hexagonal Ni7Si4 (P-6m2, #187) | MACE-MPA-0 (machine-learned potential) | volume 11.6 Å³/atom
tetragonal Ni2Ta (I4/mmm, #139), at p = 3 GPa | PBE | density of states within about 0.2 eV of the Fermi energy 0.442 states/eV per atom | mean Fermi velocity ⟨vF⟩ 4.160 10⁵ m/s | Drude ħω_p (rms average over x, y and z) 4.170 eV | ωp (basal plane) 4.314 eV | bare c-axis plasma frequency ωp,c 3.865 eV | (ρλ)_avg over directions 13.23 10⁻¹⁶ Ω m²
SnSSe, 2D form, +6% equibiaxial in-plane strain | HSE06@PBE (remark: doubtful) | conduction band minimum below the vacuum level 5.20 eV
monoclinic ZrSi3C2Ge2 (Pm, #6) | PBEsol | volume 16.0 Å³/atom
Zr3Si3N8 (C2) | SevenNet-0 (machine-learned potential) | volume 12.2 Å³/atom
Ga2AlSb3 (Pm), +2% uniaxial strain along [001] | r2SCAN | d_max from Sb to its first coordination shell 2.703 Å | mean strain normal to the load axis -0.356 %
orthorhombic Cu3InO2 (Cmme, #67) | r2SCAN | lattice constant a 5.881 Å | unit-cell edge length b 6.378 Å | c lattice constant 9.664 Å | ρ_calc 6.183 g/cc | avg. NN distance rNN 1.910 Å
GeSb2Se2Te2, 2D form | SevenNet-0 (machine-learned potential) (remark: doubtful: it includes the strain energy of another functional's geometry) | E_f -0.18 eV/atom
orthorhombic Na6Cl5Br (Cmmm, #65) | SevenNet-l3i5 (machine-learned potential) | volume 23.8 Å³/atom
trigonal AgLi2HF2 (P-3m1, #164) | PBE+D3(BJ) (remark: doubtful: it includes the strain energy of another functional's geometry) | E_f -1.43 eV/atom
stannite-type SnCdCu2Te4 | mBJ | calculated bandgap 0.27 eV
orthorhombic ordered Zr0.25Ti0.75Si (Cmc21, #36) | r2SCAN | lattice constant a 7.355 Å | unit-cell edge length b 10.17 Å | c lattice constant 6.657 Å | ρ_calc 4.632 g/cc | avg. NN distance rNN 2.495 Å
hexagonal Fe16Y4B3C (P-6m2, #187) | PBE | largest on-site spin moment 2.520 μ_B
tetragonal TiNbN2 (P4/mmm, #123), (100) biaxial strain, ε = -1% | PBEsol | density of states within about 0.2 eV of the Fermi energy 0.435 states/eV per atom | mean Fermi velocity ⟨vF⟩ 8.109 10⁵ m/s | elastic strain energy 4.363 meV/atom | average in-plane stress (tensile positive) -6.289 GPa
monoclinic CrBr2 (C2/m, #12), at p = 6 GPa | LDA (remark: not the ground state; doubtful) | net spin moment 1.29 Bohr magnetons per atom
orthorhombic TiHfSrBaO6 (Pmm2, #25) | LDA | d_max from Hf to its first coordination shell 2.047 Å
monoclinic NiTi3Si4 (Pm, #6), (001) biaxial strain, ε = -1% | PBE | volume 14.2 Å³/atom
Cd3ZnTe2Se2 (Cmm2), +1% biaxial strain in the (010) plane | PET-OMat-S (machine-learned potential) | volume 31.7 Å³/atom
rhombohedral InLiTe2 (R3m, #160), (0001) biaxial strain, ε = +1% | PBEsol | lattice constant a 4.552 Å | c lattice constant 21.52 Å | ρ_calc 4.862 g/cc | avg. NN distance rNN 2.713 Å | minimum first-shell distance around In 2.684 Å | d_max from In to its first coordination shell 2.904 Å; vs measured: unstrained InLiTe2 (tetragonal, I-42d): density 4.87 g/cm³
orthorhombic GaIn2Sb3 (Imm2, #44), +2.4% axial strain in the [100] direction | PBEsol | volume 32.8 Å³/atom
monoclinic Sn4Cu3Pt (P2/m, #10), (010) biaxial strain, ε = +2% | PBE | density of states within about 0.2 eV of the Fermi energy 0.366 states/eV per atom | elastic strain energy 4.629 meV/atom | average in-plane stress (tensile positive) 1.994 GPa
rhombohedral InSbSe2Te (R3m, #160), cell parameters taken from BiSbSe2Te | LDA | G_Hill 8.43 GPa | VRH-averaged elastic modulus E 22.55 GPa | elastic constant C11 68.13 GPa | elastic constant C12 31.57 GPa | elastic constant C13 13.41 GPa
CoPdSbAs (Pmm2) | revTPSS | calculated bandgap 0.00 eV
TaNbO5 (Pm), -2.25% uniaxial strain along [100], other dimensions held | MACE-MPA-0 (machine-learned potential) (remark: doubtful) | elastic strain energy 6.848 meV/atom | uniaxial stress σ (positive in tension) -6.909 GPa
rhombohedral Zn2AuIrGe2 (R3m, #160) | PBE | volume 18.7 Å³/atom
SnPbO2 (P4mm), -4.5% biaxial strain in the (001) plane, other dimensions held | PBE+D3(BJ) | avg. NN distance rNN 2.204 Å | minimum first-shell distance around Sn 2.163 Å | d_max from Sn to its first coordination shell 2.163 Å
tetragonal TaGe2 (I4/mmm, #139), +3% axial strain in the [100] direction | rev-vdW-DF2 | density of states within about 0.2 eV of the Fermi energy 0.290 states/eV per atom | mean Fermi velocity ⟨vF⟩ 7.683 10⁵ m/s | elastic strain energy 8.030 meV/atom | uniaxial stress σ (positive in tension) 4.846 GPa
Ge2SiN4 (Cc), -2% uniaxial strain along [010] | PBEsol | elastic strain energy 3.956 meV/atom | uniaxial stress σ (positive in tension) -5.840 GPa
monoclinic ordered Sn0.125Ge0.75Si0.125 (Cm, #8), (001) biaxial strain, ε = +3% | LDA | volume 24.5 Å³/atom
double perovskite Ba2MgTeO6, cell parameters taken from MgPb2TeO6 | HSE06 | calculated lowest direct bandgap 3.923 eV
trigonal Ga3Ni2 (P-3m1, #164) | revPBE | volume 14.6 Å³/atom; vs measured: volume 13.89 Å³/atom (diffraction)
rhombohedral ordered Al0.25Ga0.75P (R3m, #160) | LAK | hole effective mass (harmonic mean over directions) 0.287 m_0